Computed values

According to PBEsol, tetragonal Mg2HfAl (P4/mmm) has a theoretical VBM–CBM gap of 0.00 eV.
At the SOGGA11 level, monoclinic gallium dibromide (GaBr2) (C2/m) (pressure: 3 GPa) shows a direction-averaged hole mass mh (harmonic mean) of 0.870 m₀ and a 50th-percentile optical transition energy of 6.839 eV.
At the LDA level, BiAs7S12 (Pm) (+1.6% biaxial strain in the (010) plane) shows a theoretical Eg (direct) of 0.894 eV.
At the MACE-MPA-0 (machine-learned potential) level, tetragonal NbPd9Au2 (I4/mmm) shows a K0 of 161 GPa.
At the LDA level, NbMnRuGa (F-43m) (-3% biaxial strain in the (001) plane) shows a near-Fermi-level density of states (DOS, window half-width ≈ 0.2 eV) of 0.950 states/eV per atom, a mean magnitude of the group velocity on the Fermi surface of 2.356 10⁵ m/s, a spin polarization near EF of -47.67 %, a maximum site-projected spin moment of 0.594 μ_B, an E_MCA (positive: easy axis, negative: easy plane) of -0.001 meV atom⁻¹ and a magnetocrystalline anisotropy constant K (K > 0 for an easy axis) of -0.011 MJ/m³.
At the r2SCAN level, tetragonal BaMgAl3 (I-4m2) shows a cell volume per atom of 25.1 Å3/atom.
According to HSE06, scheelite-type BaMoO4 (I41/a) (+1.5% biaxial strain in the (001) plane) has an a-axis length of 5.707 Å, a cell length c of 12.59 Å, a mass density of 4.814 g/cm³, an avg. NN distance rNN of 1.928 Å, a shortest O–neighbor distance in the first coordination shell of 1.763 Å and a longest O bond length in the first coordination shell of 1.763 Å. As measured, unstrained BaMoO4 (I41/a) has a density of 4.975 g/cm³ (298 K). As measured, unstrained BaMoO4 (scheelite, tetragonal, I41/a) has a = 5.584, c = 12.822 Å (300 K, powder XRD).
According to B3PW91, orthorhombic ScB3N4 (Amm2) (ordered variant in Ima2) (remark: doubtful: a label or description may not fit the structure that was computed) has a theoretical VBM–CBM gap of 2.07 eV.
According to r2SCAN, ZnTa2O6 (C2) (-2.4% biaxial strain in the (001) plane) has an E_strained − E_unstrained of 11.79 meV atom⁻¹ and an average in-plane normal stress (+ tensile, − compressive) of -5.903 GPa.
According to PET-OMAD-S+D3(BJ) (machine-learned potential), monoclinic GaAl5P4Sb2 (Cm) has a K0 of 73 GPa.
At the r2SCAN-L level, cubic MnIrCoGe (F-43m) shows a magnetization M of 1.25 μ_B/atom.
At the PBEsol level, rhombohedral calcium hexafluoroplumbate (CaPbF6) (R-3) (remark: without LO-TO splitting) shows a maximum zone-center phonon frequency (no LO-TO splitting) of 512 cm⁻¹.
According to PET-OMat-S (machine-learned potential), monoclinic K2In2S3Te (C2) has a lowest Γ-point phonon frequency excluding acoustic modes (imaginary reported as negative) of 44.54 cm⁻¹.
According to PBEsol+DMFT, tetragonal Co5Cu4 (I4/mmm) has a max. long-lived d moment (PM state) of 1.218 μ_B, a maximum instantaneous local moment of a d shell of 1.716 μ_B and a m*/m_band of 3.706.
According to PBEsol, tetragonal Ca2Ir4InSi3 (P-4m2) has a second-order elastic constant C33 of 229.2 GPa, a second-order elastic constant C44 of 42.08 GPa, a ν_VRH of 0.357, a longitudinal sound velocity vl (polycrystalline) of 4.719 km s⁻¹, an isotropic aggregate VS of 2.223 km s⁻¹ and a θD from the mean sound velocity of 287.0 K.
At the N12 level, monoclinic cobalt metaborate (CoB2O4) (C2/c) (moments aligned in the same direction) shows a magnetization M of 0.43 μ_B/atom.
According to OFR2, trigonal CdTiWO6 (P-31c) has a direction-averaged hole mass mh (harmonic mean) of 1.046 m₀.
According to HSE06, monoclinic CuCd2ScTe4 (C2) has a cell volume per atom of 33.0 Å3/atom.
At the r2SCAN level, hexagonal Zr4GaPbC2 (P-6m2) shows a mass density of 7.756 g/cm³, an avg. NN distance rNN of 2.499 Å, an a-axis length of 3.371 Å, a cell length c of 14.48 Å and an avg. NN distance at the Pb site (12 neighbors) of 3.273 Å.
At the WC level, In5Br4I (C2/m) (remark: doubtful) shows a direction-averaged hole mass mh (harmonic mean) of 0.229 m₀.
According to PBEsol, cubic MgScIr4 (F-43m) (uniaxial strain ∥ [111]: -1%) has a cell volume per atom of 16.2 Å3/atom.
According to LDA, trigonal Ti4PtSe10 (P-3m1) has a near-Fermi-level density of states (DOS, window half-width ≈ 0.4 eV) of 0.378 states/eV per atom.
At the r2SCAN level, tetragonal Sc7BiO4Te8 (I4mm) shows an E_f of -1.85 eV per atom.
According to SevenNet-0+D3(BJ) (machine-learned potential), C6H18B3Cl6N3Si3 (R3c) has an E_f of -0.66 eV per atom.
According to HSE06, tetragonal Co2Ni2GeSi (P4mm) (remark: doubtful) has a lowest Γ-point phonon frequency excluding acoustic modes (imaginary reported as negative) of -353.8 cm⁻¹.
According to PBEsol, orthorhombic Pt2CoPdNi4Si4 (Amm2) has a cell volume per atom of 12.1 Å3/atom.
According to MACE-MPA-0 (machine-learned potential), Cd3Mg2SSe4 (R3m) (remark: without LO-TO splitting) has a maximum zone-center phonon frequency (no LO-TO splitting) of 298 cm⁻¹.
According to WC, orthorhombic Mg3TeSe2 (Immm) (under biaxial strain of -1% in the (010) plane) has a direction-averaged hole mass mh (harmonic mean) of 0.446 m₀, an E_strained − E_unstrained of 1.944 meV atom⁻¹ and an average in-plane normal stress (+ tensile, − compressive) of -1.455 GPa.
According to PBEsol, tetragonal Nb3Al2 (P4/mbm) has a cell volume per atom of 16.8 Å3/atom.
According to PBEsol, hexagonal Fe3InSn2 (P6/mmm) (pressure: 8 GPa) has a dilatation ΔV/V of -5.502 %.
According to r2SCAN+D3(BJ), MgVF6 (C2/m) has a maximum site-projected spin moment of 0.839 μ_B.
According to CAM-B3LYP, wurtzite-stannite Cu2HgGeS4 (Pmn21) has a theoretical VBM–CBM gap of 4.03 eV. When it is measured, the band gap is 1.6 eV (high-temperature orthorhombic).